crystal; symmetry; functional; theoretical E_g [eV]; experiment
LiAlSe2; I-42d, tetragonal; CAM-B3LYP; 6.8; LiAlSe2 (Pna21): band gap 3.6 eV (powder, optical band gap)